{"compound": "CaMoO4", "space_group": "P2/c", "method": "DFT-LDA", "mean atomic volume [Å3/atom]": 12.0, "measured": "CaMoO4 (I41/a): volume 12.99 Å³/atom (298 K, diffraction)"}